formula & symmetry & case & theory & calculated electronic band gap [eV] & experiment \\
\hline
trigonal AlGaNAs & P3m1, No. 156 & under biaxial strain of -3% in the (0001) plane, other dimensions fixed & DFT (PBE) & 0.00 & - \\
cubic NbRbF$_{3}$ & Pm-3m, No. 221 & P = 12 GPa & DFT-LDA & 0.00 & - \\
hexagonal PbMgLi$_{2}$ & P6$_{3}$/mmc, No. 194 & - & HSE06 hybrid DFT & 0.00 & - \\
trigonal magnesium germanium nitride (MgGeN$_{2}$) & P3m1, No. 156 & - & HSE06 hybrid DFT & 1.45 & MgGeN2 (Pna21): band gap = 4.28 eV (film, optical transmittance) \\
aluminum nitride (AlN) & - & -1.6% biaxial strain parallel to (10-10) & WC & 4.07 & unstrained AlN (wurtzite, P63mc): band gap = 6.2 eV (300 K, direct) \\
SrCa2F6 & I4/mmm & -1% biaxial strain in the (001) plane & DFT-LDA & 7.09 & - \\
rhombohedral AlGa$_{2}$N$_{3}$ & R3, No. 146 & under biaxial strain of +2.4% in the (0001) plane, other dimensions fixed & DFT (PBE) & 2.05 & AlGa2N3 (alloy, P63mc): band gap = 4.09 eV (film, photoluminescence peak) \\
orthorhombic ZnCa$_{2}$O$_{3}$ & Immm, No. 71 & - & HSE06@PBE & 4.20 & - \\
zinc aluminum selenide (ZnAl$_{2}$Se$_{4}$) & - & atomically thin sheet & WC & 0.00 & - \\
tetragonal lanthanum tantalate (LaTaO$_{4}$) & P-4m2, No. 115 & - & PBE0@PBE & 4.59 & - \\
monoclinic NaLiGe$_{2}$Ta$_{2}$O$_{10}$ & C2, No. 5 & - & HSE06@PBE & 5.30 & - \\
L12 CuAu$_{3}$ & - & uniaxial [001] strain of +1% & DFT (PBEsol) & 0.00 & unstrained CuAu3 (ordered L1_2, Pm-3m): band gap = 0 eV (metallic, no gap) \\
Li2O & Fm-3m & - & PW91 & 5.28 & band gap = 8.0 eV (single crystal) \\
orthorhombic Nb$_{3}$TaO$_{8}$ & Pmmm, No. 47 & - & TPSS & 0.00 & - \\
orthorhombic ZnMgO$_{2}$ & Pmn2$_{1}$, No. 31 & +0.8% biaxial strain parallel to (001) & DFT (PBE) & 1.80 & Mg0.5Zn0.5O (alloy): band gap = 4.5 eV (film, metastable solid solution) \\
wurtzite SiGe & P63mc & - & HSE06 hybrid DFT & 1.05 & Si0.5Ge0.5 (alloy, amorphous): optical gap = 1.43 eV (film, hydrogenated a-Si,Ge:H, about 50 at.% Ge, magnetron sputtered, Tauc plot) \\